First-principles data

GGA-PBEsol gives Pb7SnS8 (Fm-3m) a polycrystalline longitudinal elastic wave velocity vl of 3.722 km s⁻¹, a vt (polycrystal) of 2.086 km s⁻¹ and a Debye temperature from elastic wave velocities of 235.3 K.

DFT-LDA gives MgPb₂Se₃ (Immm) (+3% (001) biaxial strain, out-of-plane dimension fixed) a calculated band gap of 0.60 eV.

r2SCAN meta-GGA predicts that AlCoRuMo (Pmmm) has an electronic density of states near the Fermi level (within about 0.2 eV) of 0.379 states/eV per atom, an average Fermi velocity of 5.113 10⁵ m/s, a spin polarization near the Fermi level of 48.94 %, an isotropic shear modulus μ (Hill approximation) of 104.8 GPa, an isotropic Young's modulus in the Voigt–Reuss–Hill (VRH) scheme of 272.8 GPa and a largest single-site spin moment (m_max) of 1.545 μB.

HSE06+BSE gives Ta₂CdO₆ (C2/m) a binding energy of the first direct exciton of 0.647 eV and a refractive index at λ = 589 nm from the Bethe–Salpeter equation of 2.147.

MACE-MPA-0 (machine-learned potential) predicts that Ni₂PtGe (I4̄m2) (remark: without LO-TO splitting) has a top zone-centre optical mode of 214 cm^-1.

SevenNet-0 (machine-learned potential) predicts that ZnCs₂GeSe₄ (P4/nbm) has a minimum optical phonon frequency ω_min at the Γ point (imaginary modes negative) of 18.35 cm^-1.

GGA-PBEsol gives GaInY₄N₂ (P6̄m2) an average volume per atom of 19.9 Å^3/atom.

HSE06 hybrid DFT predicts that Lu2SiSe (R-3m) has an average volume per atom of 23.4 Å^3/atom.

SevenNet-0 (machine-learned potential) predicts that Cu₂NiCo₂ (R3̄m) has an isotropic shear modulus μ (Hill approximation) of 47.20 GPa, an isotropic Young's modulus in the Voigt–Reuss–Hill (VRH) scheme of 131.6 GPa, an elastic constant C11 of 314.3 GPa, an elastic constant C12 of 190.0 GPa, an elastic constant C13 of 139.2 GPa and an elastic constant C33 of 305.0 GPa.

SevenNet-0 (machine-learned potential) predicts that Hg₂Mg₃SeTe₄ (R3m) has an average volume per atom of 33.9 Å^3/atom.

HSE06 hybrid DFT predicts that CaIn2Sb (P4/mmm) (at 1.5 GPa) has an electronic density of states near the Fermi level (within about 0.2 eV) of 0.420 states/eV per atom and an average Fermi velocity of 7.364 10⁵ m/s.

r2SCAN meta-GGA predicts that 4H-SiC has an average volume per atom of 10.3 Å^3/atom. Measurements on SiC (24-layer polytype, R3m) find a volume of 10.37 Å³/atom (diffraction).

PET-OMat-S (machine-learned potential) predicts that TaTiPb₂O₆ (P4/mmm) (remark: without LO-TO splitting) has a top zone-centre optical mode of 608 cm^-1.

DFT-LDA predicts that Tl2ZnF4 (I4/mmm) has an average volume per atom of 15.6 Å^3/atom.

GGA-PBEsol gives GaAg₄Y (Cmmm) a Debye temperature from elastic wave velocities of 264.6 K.

GGA-PBEsol predicts that Cu₂CeSi₂ (I4/mmm) (under 4 GPa pressure) (remark: without LO-TO splitting) has a top zone-centre optical mode of 460 cm^-1.

rVV10 predicts that C₂H₅O₃Re (P2₁/c) (under 4.5 GPa pressure) has an average electron effective mass of 2.83 m_e.

HSE06 hybrid DFT predicts that Mg₅SrSe₆ (C2/m) has a calculated band gap of 3.09 eV.

HSE06+BSE gives C6H12N3OP (R3m) (at 4 GPa) a binding energy of the first direct exciton of 1.159 eV and a refractive index at λ = 589 nm from the Bethe–Salpeter equation of 1.834.

vdW-DF-cx predicts that NbSiC₂ (R3m) has a ΔHf of 0.11 eV per atom.

r2SCAN meta-GGA gives MgMoTiC (P6₃mc) a ΔHf of -0.34 eV per atom.

rVV10 gives HfCu₂Te₃ (P2₁/m) (remark: without LO-TO splitting) a top zone-centre optical mode of 196 cm^-1.

GGA-PBEsol predicts that Tl₂Te (P3̄m1) has an average volume per atom of 33.7 Å^3/atom. Experimentally, Tl2Te (C2/c) has a volume of 32.68 Å³/atom (293 K, diffraction).

r2SCAN meta-GGA predicts that Zn₃HgS₄ (P4̄3m) (P4̄2m site ordering) has an average volume per atom of 21.0 Å^3/atom.